First-principles data

Calculations on paraelectric LiNbO₃ [R3̄c, no. 167] (biaxially strained by +1.5% in the (112̄0) plane, cell otherwise fixed) with PBE yield a mean NN distance of 2.008 Å, a shortest Nb nearest-neighbour distance of 2.002 Å and a first-shell Nb bond distance (max.) of 2.015 Å.
Calculations on the lead zirconium titanium oxide Pb₂ZrTiO₆ [P4/mmm, no. 123] (under 9 GPa pressure) with mBJ yield a calculated minimum direct band gap of 2.396 eV.
Calculations on gamma′-Fe₄C with PBEsol yield a total magnetic moment per atom of 1.59 μB/atom.
Calculations on B2 NiAl [Pm-3m] (on the lattice of NiMn) with PBEsol (remark: without LO-TO splitting) yield a highest optical phonon frequency at Γ of 299 cm-1.
With HSE06@PBE, we obtain for anhydrite III (CaSO₄) [P6₂22, no. 180] a calculated E_gap of 7.70 eV.
With PBEsol, we obtain for GeSiO₄ [C222₁, no. 20] a low-frequency dielectric constant of 4.8.
With optB86b-vdW, we obtain for Ti₅C₂N₃ [I4/mmm, no. 139] a D(E) averaged from about 0.2 eV below to about 0.2 eV above E_F of 0.340 states/eV per atom.
With r2SCAN, we obtain for spinel Co₃S₄ a D(E) averaged from about 0.4 eV below to about 0.4 eV above E_F of 0.670 states/eV per atom.
Calculations on the lanthanum indium lead silicide La₂InPbSi₂ [Imm2, no. 44] with MACE-MPA-0 (machine-learned potential) yield a lowest ω_opt(Γ) (< 0 if imaginary) of -45.88 cm-1.
Calculations on CdHgZr2S6 [R32] (+0.8% biaxial strain in the (0001) plane) with PET-OMAD-S (machine-learned potential) yield a strain energy E_s of 1.101 meV atom⁻¹ and a direction-averaged in-plane stress σ_ip (positive for tension) of 1.031 GPa.
With PBEsol, we obtain for the tantalum niobium phosphide TaNb₃P₄ [C2, no. 5] a lowest ω_opt(Γ) (< 0 if imaginary) of 142.1 cm-1.
Calculations on Mg₃ZnS₃Se [Pmm2, no. 25] ((001)-plane biaxial strain: -2%) with PET-MAD-S 1.6 (machine-learned potential) yield an atomic volume of 22.4 Å³ per atom.
With GW (G0W0@PBEsol), we obtain for cubic perovskite BaZrO₃ ((001)-plane biaxial strain: -1.5%) a calculated E_gap of 4.81 eV. Experimentally, unstrained BaZrO3 (cubic perovskite, Pm-3m) has a band gap of 5.3 eV.
With SevenNet-l3i5 (machine-learned potential), we obtain for ZrSiSe₄ [Cmmm, no. 65] an atomic volume of 24.2 Å³ per atom.
With PBE, we obtain for intermetallic Ga₃Al [P4/mmm, no. 123] (remark: doubtful) a mean Fermi velocity ⟨v_F⟩ of 11.46 10⁵ m/s.
With PBE, we obtain for Ti₃C₂Si MAX phase an atomic volume of 12.1 Å³ per atom. When it is measured, the volume is 11.89 Å³/atom (diffraction).
With PBE, we obtain for Sc3GaN4 [R-3m] (-2.4% biaxial strain in the (0001) plane) an atomic volume of 10.7 Å³ per atom.
With HSE06@PBE, we obtain for the lithium tantalum oxide Li₇TaO₆ [R3, no. 146] (+4.5% strain along the [0001] axis, no transverse cell relaxation) a calculated E_gap of 6.44 eV.
With PBEsol, we obtain for ZnSnGe2O7 [C2] an electron effective mass m* of 0.25 m_0.
Calculations on SnSi₇Ge₈ [Pm, no. 6] (biaxially strained by +2% in the (100) plane, cell otherwise fixed) with GFN1-xTB (tight binding) yield a calculated minimum direct band gap of 0.245 eV.
Calculations on intermetallic Cr₃Fe₃GaBi [Pm, no. 6] (-4.5% strain along the [100] axis, no transverse cell relaxation) with PBEsol yield a total magnetic moment per atom of 0.85 μB/atom.
With LDA, we obtain for TaGeC₂ [P6₃mc, no. 186] an atomic volume of 12.8 Å³ per atom.
Calculations on B1 CsCl (uniaxial strain ε = -0.5% along [111]) with CHGNet 0.3.0 (machine-learned potential) yield a strain energy E_s of 0.040 meV atom⁻¹ and a stress along the uniaxial loading direction (positive for tension) of -0.055 GPa.
Calculations on the indium gallium nitride InGa₂N₃ [I4̄m2, no. 119] with r²SCAN+D3(BJ) yield a directionally averaged hole effective mass (harmonic mean) of 0.278 m_0.
Calculations on the mercury zinc gallium sulfide HgZnGa₄S₈ [C2, no. 5] (under 1.5 GPa pressure) with PBE yield a lattice constant a of 12.24 Å, a unit-cell parameter b of 5.220 Å, a lattice parameter c of 10.43 Å, a crystal density of 4.409 g/cc, a mean NN distance of 2.328 Å and a shortest S nearest-neighbour distance of 2.303 Å.
Calculations on a 2D sheet of molybdenum telluride MoTe₂ (in-plane ε_xx = ε_yy = +1.2%) with PBE yield an ionisation energy of 4.94 eV.
With r2SCAN, we obtain for tetragonal CsO2 [I4/mmm] (at 2 GPa) a lowest ω_opt(Γ) (< 0 if imaginary) of 161.3 cm-1.
Calculations on the copper oxide CuO [P4₂/mnm, no. 136] with BLYP yield a D(E) averaged from about 0.2 eV below to about 0.2 eV above E_F of 1.162 states/eV per atom.
Calculations on the yttrium aluminum indium nitride YAl₂InN₄ [I4̄m2, no. 119] with PBEsol (remark: without LO-TO splitting) yield a highest optical phonon frequency at Γ of 667 cm-1.
With rev-vdW-DF2, we obtain for GaB₃N₃As [Cm, no. 8] (under 4 GPa pressure) a first-shell N bond distance (max.) of 1.575 Å and a ΔV/V of -7.902 %.
With PBE+D3(BJ), we obtain for MoReS2Se2 [P-6m2] (-1.5% uniaxial strain along [11-20]) an atomic volume of 17.8 Å³ per atom.
Calculations on a sheet of NbWTe4 (+1.5% biaxial strain in its plane) with PBE yield a mean NN distance of 2.763 Å, a vertical distance between the top and bottom atoms of 3.771 Å, a shortest Te nearest-neighbour distance of 2.740 Å and a first-shell Te bond distance (max.) of 2.841 Å.